Q: What does DFT (r2SCAN) give for TaW7 in Im-3m?
A: The density of electronic states g(E) within roughly 0.2 eV on either side of the Fermi level is 0.387 states/eV per atom, the Hill shear modulus is 147.8 GPa, the Young's modulus E in the Hill approximation is 381.8 GPa, the elastic constant C11 is 532.0 GPa, the elastic constant C12 is 191.6 GPa and the elastic constant C44 is 134.5 GPa.

Q: What does DFT (LDA) give for fcc Re?
A: The density of electronic states g(E) within roughly 0.2 eV on either side of the Fermi level is 0.845 states/eV per atom and the mean Fermi speed is 7.591 10⁵ m/s.

Q: What does optB86b-vdW give for AgAl in P213, No. 198?
A: The density of electronic states g(E) within roughly 0.2 eV on either side of the Fermi level is 0.245 states/eV per atom.

Q: What does WC give for WTaCSi in P3m1, No. 156 (on the lattice of WMoCSi)?
A: The density of electronic states g(E) within roughly 0.2 eV on either side of the Fermi level is 0.627 states/eV per atom and the mean Fermi speed is 2.920 10⁵ m/s.

Task: estimate the DFT (PBEsol) result for Hf3MoN4 in P-6m2, No. 187.
Answer: density of electronic states g(E) within roughly 0.2 eV on either side of the Fermi level 0.515 states/eV per atom

Q: What does WC give for LaCd2Ge2 in P-3m1, No. 164?
A: The density of electronic states g(E) within roughly 0.2 eV on either side of the Fermi level is 0.478 states/eV per atom.

Q: What does DFT (PBEsol) give for B2 MgAg in Pm-3m, No. 221?
A: The density of electronic states g(E) within roughly 0.2 eV on either side of the Fermi level is 0.286 states/eV per atom, the mean Fermi speed is 12.86 10⁵ m/s, the Hill shear modulus is 30.56 GPa, the Young's modulus E in the Hill approximation is 80.37 GPa, the elastic constant C11 is 88.55 GPa and the elastic constant C12 is 64.31 GPa.
As measured, it has a C11 of 85 GPa and a C12 of 56 GPa (B2, single crystal, 298 K).

Q: What does DFT (PBEsol) give for TaSiC2 in P-4m2, No. 115?
A: The density of electronic states g(E) within roughly 0.2 eV on either side of the Fermi level is 0.240 states/eV per atom, the Hill shear modulus is 78.54 GPa, the Young's modulus E in the Hill approximation is 210.3 GPa, the elastic constant C11 is 395.0 GPa, the elastic constant C12 is 95.52 GPa and the elastic constant C13 is 160.4 GPa.

Task: estimate the revPBE result for A15 V3Ir.
Answer: density of electronic states g(E) within roughly 0.2 eV on either side of the Fermi level 0.659 states/eV per atom

Q: What does revPBE give for NbWC in Pmn21, No. 31 (on the lattice of VWC)?
A: The density of electronic states g(E) within roughly 0.2 eV on either side of the Fermi level is 0.372 states/eV per atom.

Q: What does DFT (PBEsol) give for rock salt HfN in Fm-3m, No. 225?
A: The density of electronic states g(E) within roughly 0.2 eV on either side of the Fermi level is 0.301 states/eV per atom, the mean Fermi speed is 11.02 10⁵ m/s, the intraband plasma frequency ωp (isotropic average) is 9.339 eV and the direction-averaged ρλ is 6.446 10⁻¹⁶ Ω m².
Measurements on HfN (Fm-3m) find a plasma energy of 8.01 eV (film, 295 K, Drude-Lorentz fit to published optical spectra).

Q: What does optB88-vdW give for bcc Ta?
A: The density of electronic states g(E) within roughly 0.2 eV on either side of the Fermi level is 1.366 states/eV per atom and the mean Fermi speed is 5.888 10⁵ m/s.

Task: estimate the DFT (r2SCAN) result for alpha-Ta2C.
Answer: density of electronic states g(E) within roughly 0.2 eV on either side of the Fermi level 0.220 states/eV per atom, intraband plasma frequency ωp (isotropic average) 3.809 eV, basal-plane Drude plasma energy ħω_p 3.665 eV, ωp ∥ c 4.083 eV, direction-averaged ρλ 22.43 10⁻¹⁶ Ω m² and resistivity–mean free path product in the basal plane 24.08 10⁻¹⁶ Ω m²

Task: estimate the PBEsol+SOC result for hexagonal TaB2 (+1.8% shear strain between [1-100] and [0001]).
Answer: density of electronic states g(E) within roughly 0.2 eV on either side of the Fermi level 0.320 states/eV per atom and mean Fermi speed 8.706 10⁵ m/s

Task: estimate the DFT (PBEsol) result for TaVCN in P-6m2.
Answer: density of electronic states g(E) within roughly 0.2 eV on either side of the Fermi level 0.478 states/eV per atom, mean Fermi speed 4.726 10⁵ m/s, intraband plasma frequency ωp (isotropic average) 5.206 eV, basal-plane Drude plasma energy ħω_p 3.723 eV, ωp ∥ c 7.321 eV and direction-averaged ρλ 9.196 10⁻¹⁶ Ω m²

Task: estimate the DFT (r2SCAN) result for AlMo in Cmmm.
Answer: density of electronic states g(E) within roughly 0.2 eV on either side of the Fermi level 0.521 states/eV per atom, mean Fermi speed 6.632 10⁵ m/s, intraband plasma frequency ωp (isotropic average) 7.104 eV and direction-averaged ρλ 7.593 10⁻¹⁶ Ω m²

Q: What does DFT (PBEsol) give for B2 RuAl in Pm-3m?
A: The density of electronic states g(E) within roughly 0.2 eV on either side of the Fermi level is 0.778 states/eV per atom, the mean Fermi speed is 5.671 10⁵ m/s, the intraband plasma frequency ωp (isotropic average) is 7.840 eV and the direction-averaged ρλ is 5.580 10⁻¹⁶ Ω m².

Q: What does DFT (r2SCAN) give for Al in Fm-3m, No. 225 (-2% uniaxial strain along [001])?
A: The density of electronic states g(E) within roughly 0.2 eV on either side of the Fermi level is 0.359 states/eV per atom, the mean Fermi speed is 15.13 10⁵ m/s, the intraband plasma frequency ωp (isotropic average) is 12.42 eV, the basal-plane Drude plasma energy ħω_p is 12.49 eV, the ωp ∥ c is 12.29 eV and the direction-averaged ρλ is 5.294 10⁻¹⁶ Ω m².
Experiment gives unstrained Al (Fm-3m) a plasma energy of 14.9 eV, a plasma energy of 14.98 eV, a plasma energy of 12.5 eV (298 K, intraband Drude strength, optical) and a product of resistivity and mean free path of 7.6 10⁻¹⁶ Ω m² (single crystal, by Fuchs' model, residual resistivity against thickness).

Task: estimate the DFT (r2SCAN) result for hcp Y in P63/mmc.
Answer: density of electronic states g(E) within roughly 0.2 eV on either side of the Fermi level 1.811 states/eV per atom and mean Fermi speed 2.826 10⁵ m/s

Q: What does DFT (PBEsol) give for Ti in P6/mmm (at 3 GPa) (remark: doubtful: the average over energy may be far from the value at the Fermi level itself, and can even change the other way)?
A: The density of electronic states g(E) within roughly 0.2 eV on either side of the Fermi level is 0.954 states/eV per atom.

Task: estimate the DFT (r2SCAN) result for W2IrPt in Pmm2.
Answer: density of electronic states g(E) within roughly 0.2 eV on either side of the Fermi level 0.449 states/eV per atom, mean Fermi speed 5.835 10⁵ m/s, Hill shear modulus 191.6 GPa, Young's modulus E in the Hill approximation 484.2 GPa, intraband plasma frequency ωp (isotropic average) 5.504 eV and direction-averaged ρλ 10.41 10⁻¹⁶ Ω m²

Q: What does DFT (PBE) give for A15 Nb3Ir?
A: The density of electronic states g(E) within roughly 0.2 eV on either side of the Fermi level is 0.673 states/eV per atom.

Q: What does DFT (r2SCAN) give for Mg2FeBr6 in Fm-3m, No. 225?
A: The density of electronic states g(E) within roughly 0.2 eV on either side of the Fermi level is 0.459 states/eV per atom, the spin polarisation in the vicinity of the Fermi level is -80.23 % and the maximum atom-resolved spin moment is 3.777 μB.

Task: estimate the DFT (PBEsol) result for AlB2-type LuB2 in P6/mmm.
Answer: density of electronic states g(E) within roughly 0.2 eV on either side of the Fermi level 0.289 states/eV per atom, mean Fermi speed 6.887 10⁵ m/s, Hill shear modulus 185.0 GPa, Young's modulus E in the Hill approximation 417.8 GPa, elastic constant C11 451.4 GPa and elastic constant C12 49.45 GPa

Task: estimate the DFT (PBE) result for NiAs-type SnCu.
Answer: density of electronic states g(E) within roughly 0.2 eV on either side of the Fermi level 0.329 states/eV per atom and mean Fermi speed 11.55 10⁵ m/s

Q: What does DFT (r2SCAN) give for niccolite (NiAs) (+1% biaxial strain in the (11-20) plane)?
A: The density of electronic states g(E) within roughly 0.2 eV on either side of the Fermi level is 0.466 states/eV per atom, the mean Fermi speed is 6.436 10⁵ m/s, the intraband plasma frequency ωp (isotropic average) is 6.647 eV and the direction-averaged ρλ is 8.557 10⁻¹⁶ Ω m².

Q: What does DFT (PBE) give for D022 TaAl3?
A: The density of electronic states g(E) within roughly 0.2 eV on either side of the Fermi level is 0.157 states/eV per atom and the mean Fermi speed is 3.496 10⁵ m/s.

Task: estimate the DFT (PBEsol) result for TiHfC2 in P4/mmm, No. 123.
Answer: density of electronic states g(E) within roughly 0.2 eV on either side of the Fermi level 0.152 states/eV per atom, mean Fermi speed 5.273 10⁵ m/s, Hill shear modulus 185.0 GPa, Young's modulus E in the Hill approximation 445.7 GPa, elastic constant C11 491.9 GPa and elastic constant C12 153.4 GPa

Task: estimate the DFT (PBEsol) result for AuCu3-type ScIn3 in Pm-3m.
Answer: density of electronic states g(E) within roughly 0.2 eV on either side of the Fermi level 0.491 states/eV per atom, Hill shear modulus 27.05 GPa, Young's modulus E in the Hill approximation 71.39 GPa, elastic constant C11 103.2 GPa, elastic constant C12 47.27 GPa and elastic constant C44 26.47 GPa

Q: What does r²SCAN+SOC give for Sr2N in R-3m, No. 166 (on the lattice of Ca2N)?
A: The density of electronic states g(E) within roughly 0.2 eV on either side of the Fermi level is 0.311 states/eV per atom and the mean Fermi speed is 4.680 10⁵ m/s.

Q: What does optB86b-vdW give for Hf in Im-3m, No. 229?
A: The density of electronic states g(E) within roughly 0.2 eV on either side of the Fermi level is 1.804 states/eV per atom, the mean Fermi speed is 4.018 10⁵ m/s, the intraband plasma frequency ωp (isotropic average) is 6.616 eV, the direction-averaged ρλ is 5.322 10⁻¹⁶ Ω m² and the energy relative to hcp is 173.2 meV per atom.

Task: estimate the DFT (r2SCAN) result for ZrTaCN in P3m1.
Answer: density of electronic states g(E) within roughly 0.2 eV on either side of the Fermi level 0.196 states/eV per atom and mean Fermi speed 5.081 10⁵ m/s